Simulation summary

Formula	Symmetry	Case	Functional	Remark	Result	experiment
Pd4Se	P-421c	+2.4% uniaxial strain along [001]	PET-OMAD-S (machine-learned potential)	-	volume 15.4 A^3/atom	-
Sr2ScNbO6	Fm-3m	-	PBEsol	-	bulk modulus K 164 GPa	-
BaIn2P2	P6_3/mmc	-	PET-OMat-S (machine-learned potential)	-	volume 28.7 A^3/atom	BaIn2P2 (P21/m): volume 26.92 Å³/atom (90 K, diffraction)
HfGeSe4	I41/a	+2.4% uniaxial strain along [100], other dimensions held	PBEsol	-	lowest optical-branch frequency at the BZ center (negative for an imaginary mode) 49.52 cm⁻¹	-
HgGe2ZnTe4	C2/m	-	PBEsol	-	density of states within about 0.2 eV of the Fermi energy 0.371 states/eV per atom; VRH shear modulus G 22.00 GPa; polycrystalline Young's modulus (Hill) 58.58 GPa; Poisson's ratio ν_H in the Hill approximation 0.331; polycrystalline longitudinal elastic wave velocity v_l 3.384 km s⁻¹; aggregate shear-wave velocity V_S 1.699 km s⁻¹	-
Cs2SrCdCl6	Fm-3m	+1.6% (110) biaxial strain	HSE06	-	calculated VBM–CBM gap 5.45 eV	-
BaZrAsPO8	Cm	-	vdW-DF3-opt1	-	volume 15.3 A^3/atom	-
MnZnO2	P-4m2	-	HSE06	-	volume 12.7 A^3/atom	-
SrAlGaB2O7	R3	-	MACE-MPA-0 (machine-learned potential)	-	Debye temperature (elastic) 413.6 K	-
In4As3Bi	Amm2	-	GFN1-xTB (tight binding)	without LO-TO splitting	highest-frequency Γ mode without LO–TO splitting 207 cm⁻¹	-
LuAsS2	Cm	-	r²SCAN	-	CBM effective mass 0.38 mₑ	-
CaZnGa2Al	I-4m2	+3% (001) biaxial strain, out-of-plane dimension fixed	HISS	-	calculated VBM–CBM gap 0.00 eV	-
In4AlP5	Imm2	-	PBEsol	-	volume 24.3 A^3/atom	-
Pd3TeSe5	R3	-	r2SCAN+D3(BJ)	-	lowest optical-branch frequency at the BZ center (negative for an imaginary mode) 97.98 cm⁻¹	-
BeCu2Br2Cl2	Fmm2	-	r2SCAN+D4	-	harmonic mean of the directional hole effective masses 1.604 mₑ	-
YNi3Si2	Cmmm	-	PET-OMat-S (machine-learned potential)	-	volume 13.8 A^3/atom	-
Cs3RbNa2As2	P3m1	-	r²SCAN	-	volume 39.5 A^3/atom	-
NaBC	P6_3/mmc	+3% (0001) biaxial strain	PBEsol	without LO-TO splitting	highest-frequency Γ mode without LO–TO splitting 939 cm⁻¹	-
SnSi4Ge2C	Pm	-	LDA	-	density of states within about 0.2 eV of the Fermi energy 0.116 states/eV per atom	-
Na2HgTe2	P2_1/m	-	SG4	-	volume 27.4 A^3/atom	-
Ga2Al3P4As	Imm2	at 4 GPa	GFN1-xTB (tight binding)	-	volume 20.8 A^3/atom	-
Sc5Ru	C2/m	-	HSE06	-	calculated VBM–CBM gap 0.00 eV	-
GeSnSeTe	R-3m	-	PBEsol	without LO-TO splitting	highest-frequency Γ mode without LO–TO splitting 163 cm⁻¹	-
SnCdS2	P3m1	cell parameters taken from SnHgS2	rSCAN	doubtful	avg. Fermi velocity v_F 3.722 10⁵ m/s	-
Ga5In3N8	P3m1	-	MACE-MPA-0 (machine-learned potential)	-	formation energy from the elements -0.26 eV per atom	-
AgCuIn2Se3S	P1	-	MACE-MPA-0 (machine-learned potential)	-	formation energy from the elements -0.44 eV per atom	-
TaCrSiC3	P3m1	-	LAK	doubtful: it includes the strain energy of another functional's geometry	formation energy from the elements 0.12 eV per atom	-
V3S2Se3Te	Cm	-	PBEsol+DMFT	-	max. long-lived d moment (PM state) 0.611 Bohr magnetons; largest instantaneous d-shell moment m_inst 1.897 Bohr magnetons; quasiparticle mass enhancement factor m*/m_b 1.560	-
SrCaBi2B2S8	Cm	-	r²SCAN	doubtful: two programs disagree under PBEsol	volume 24.6 A^3/atom	-
YLuO3	Pnma	+1.5% biaxial strain in the (001) plane	r²SCAN	-	a 5.942 Å; unit-cell parameter b 8.378 Å; cell parameter along the c axis 5.507 Å; D_calc 7.556 g/cm³; ⟨d_NN⟩ 2.196 Å; smallest first-neighbour distance of yttrium 2.228 Å	-
SrPdAu4	P-6m2	-	PET-OMat-S (machine-learned potential)	-	bulk modulus K 95 GPa	-
Ga2Al3As3Sb2	Imm2	-	HSE06	-	calculated VBM–CBM gap 1.42 eV	-